Computed values

Crystal & Symmetry & Method & Result & experimental value \\
\hline
scheelite-type GdLiF4 & - & HSEsol & volume per atom 12 Å³/atom & - \\
cubic Hf3N4 & I-43d & RPBE & elastic stiffness coefficient c33 327 GPa; elastic stiffness coefficient c44 84.3 GPa; elastic stiffness coefficient c66 84.3 GPa & - \\
AlB2-type NbB2 & P6/mmm & AM05 & lattice constant a 3.096 Å; cell length c 3.274 Å & a = 3.089, c = 3.303 Å (AlB2 type (C32), ideal composition, X-ray diffraction) \\
L12 Pd3La & - & PBE & volume per atom 19 Å³/atom & volume 18.89 Å³/atom (diffraction) \\